Simulation summary

KF [Fm-3m], (001) surface, 21.3 Å film; WC; calculated smallest direct gap 5.379 eV; vs measured: bulk KF (Fm-3m): band gap = 10.9 eV
InGa5AsSb5 [Cm]; PBEsol (remark: doubtful: it includes the strain energy of another functional's geometry); formation energy from the elements -0.1 eV atom⁻¹
gray antimony (Sb), (0001) surface plane, film thickness 7.4 Å; PBEsol+SOC (remark: doubtful: the k-mesh, or the interpolation on it, may be too coarse); vacuum work function 4.4 eV; vs measured: Sb (rhombohedral, R-3m): work function = 4.6 eV
Ta2PbSiGe4 [P-42m]; PET-OMat-S (machine-learned potential); cell volume per atom 27 A^3/atom
vacancy-ordered double perovskite Cs2PtI6, (111) surface plane, film thickness 13.0 Å; r2SCAN; CBM depth below vacuum 4.7 eV
WTe2, nanosheet; r2SCAN; IP 4.9 eV
zinc-blende GaP [F-43m], (110) surface, 11.7 Å film; PBE+D3(BJ); CBM depth below vacuum 4.2 eV; vs measured: electron affinity = 3.45 eV (single crystal, (110) face, cleaved surface, approximate preliminary value, photoemission)
wulfenite (PbMoO4) [I41/a], (001) surface, 9.0 Å film; PET-OMat-S (machine-learned potential); surface energy σ 0.2 J m-2
PbMgSSe [R3m], (11-20) surface plane, film thickness 4.0 Å; optB88-vdW; IP 5.5 eV
rutile-type ZrO2 [P42/mnm], Bi(Zr), sublattice concentration 1/8; PBEsol; substitution energy E_sub 7.8 eV
Zn4SSeTe2 [Cm]; PBE; electron effective mass m* 0.10 mₑ
Ni2GeSi [P21/m], Vac(Ni) (q = 0) (site 1 of 2), supercell size: 32 atoms; r2SCAN; density of states within about 0.4 eV of the Fermi energy 0.304 states/eV per atom